Computed values

- ZrSnS2Se2 (P3m1), -1% uniaxial strain along [1-100]: HSE06@PBE calculated band gap 1.18 eV
- monoclinic ordered NiGe0.25Si0.75 (Pm): DFT-PBE lattice parameter a 5.255 Å, cell length b 3.369 Å, lattice constant c 5.695 Å, volumetric mass density 6.450 g cm⁻³, mean distance to the closest neighbouring atom 2.304 Å, angle between the a and c axes of the conventional cell 90.06 deg
- orthorhombic ScB3P4 (Amm2), fixed AlB3P4 cell: GFN1-xTB (tight binding) near-Fermi-level density of states (DOS, window half-width ≈ 0.4 eV) 0.678 states/eV per atom
- orthorhombic BiSbO4 (Cmmm): DFT-r2SCAN softest optical mode frequency at q = 0 (negative if unstable) 72.58 cm-1
- trigonal ordered MoS0.5Se1.5 (P3m1), (0001) biaxial strain, ε = -0.75%: GFN1-xTB (tight binding) (remark: doubtful: it relaxed to a cell whose proportions differ from the given one's by over 8%) average volume per atom 19.4 Å3/atom
- tetragonal Ba2NbTiO6 (P4/mmm): DFT-PBEsol average volume per atom 13.1 Å3/atom
- triclinic HfWGeSiO8 (P-1): DFT-r2SCAN near-Fermi-level density of states (DOS, window half-width ≈ 0.4 eV) 0.176 states/eV per atom
- Pt2PdNiSi4 (Pm), +0.75% biaxial strain in the (001) plane: PW91 near-Fermi-level density of states (DOS, window half-width ≈ 0.2 eV) 0.254 states/eV per atom
- Janus SnSSe (P3m1): rev-vdW-DF2 bulk elastic modulus 34 GPa
- monoclinic AuCo3Sn4 (C2/m): DFT-PBEsol formation enthalpy -0.12 eV per atom
- cubic ordered Sn0.5Ge0.5O2 (F-43m): DFT (LDA) average volume per atom 23.4 Å3/atom
- orthorhombic HfSnO4 (Cmmm): HSE06@PBE calculated band gap 4.18 eV
- orthorhombic Ti2TaAl3 (Pmmm): DFT-PBEsol longest center-to-vertex distance in the Ta coordination polyhedron 2.841 Å
- ordered Hf0.5Zr0.5S2, two-dimensional crystal, +2.4% uniaxial strain along the shortest lattice vector: DFT-PBEsol electron affinity χ 5.28 eV
- monoclinic In2GaTlSb4 (Pm): DFT-PBE (remark: doubtful: it includes the strain energy of another functional's geometry) formation enthalpy -0.06 eV per atom
- orthorhombic Ga3AlN2As2 (Cmm2), (001) biaxial strain, ε = +1%: DFT-PBEsol average volume per atom 16.3 Å3/atom
- InGa3O6 (R3), +1% biaxial strain in the (0001) plane: DFT (LDA) out-of-plane strain ε⊥ for the (0001) orientation -0.847 %
- cubic Rb2SnI6: DFT (LDA) (remark: doubtful: it includes the strain energy of another functional's geometry) formation enthalpy -1.17 eV per atom
- Pt2Zn3 (P63/mmc): DFT-PBEsol (remark: without LO-TO splitting) highest optical phonon frequency at Γ 199 cm-1
- HfS2 (P-3m1), on the lattice of HfSe2: r²SCAN+D3(BJ) harmonic mean of the directional hole effective masses 0.983 m₀
- PtAl2 (I4/mmm), -3% biaxial strain in the (001) plane, other dimensions held: EAM (force field) (remark: without LO-TO splitting) highest optical phonon frequency at Γ 300 cm-1
- rhombohedral Zr3CN (R-3), [0001] axis strained uniaxially by -1.6%: DFT-PBE near-Fermi-level density of states (DOS, window half-width ≈ 0.2 eV) 0.736 states/eV per atom
- Al3PAs2 (Imm2): DFT (LDA) bulk elastic modulus 79 GPa
- monoclinic In4AlP4Bi (Cm): PBE+D3 calculated band gap 0.00 eV
- monoclinic IrNi3Si4 (Pm), (010) biaxial strain, ε = +0.75%: DFT-r2SCAN average volume per atom 12.6 Å3/atom
- tetragonal Ge2ZrTiO6 (P4/mmm): DFT-PBEsol calculated band gap 1.06 eV
- TiMoRu2 (P4/mmm): MACE-MPA-0 (machine-learned potential) softest optical mode frequency at q = 0 (negative if unstable) 106.5 cm-1
- 2H-CuGaO2 (P63/mmc), -0.5% biaxial strain in the (0001) plane: WC (remark: without LO-TO splitting) highest optical phonon frequency at Γ 757 cm-1; vs experiment: unstrained CuGaO2 (rhombohedral delafossite, R-3m): highest zone-centre phonon 729 cm⁻¹ (Raman spectroscopy)
- Hf2TeSeS2, two-dimensional crystal, under an in-plane biaxial strain of +0.5%: DFT-r2SCAN mean distance to the closest neighbouring atom 2.616 Å, out-of-plane distance between the outermost atoms 3.747 Å, shortest bond length from Se to its first coordination sphere 2.659 Å, longest center-to-vertex distance in the Se coordination polyhedron 2.686 Å
- L12 La3In (Pm-3m): DFT-PBEsol (remark: without LO-TO splitting) highest optical phonon frequency at Γ 114 cm-1
- orthorhombic Mg5HgO6 (Cmmm), at 5 gigapascals: DFT-PBEsol calculated band gap 0.00 eV
- rhombohedral ScAl3O6 (R3), (0001) biaxial strain, ε = -1.5%: DFT-PBEsol (remark: doubtful) harmonic mean of the directional hole effective masses 2.801 m₀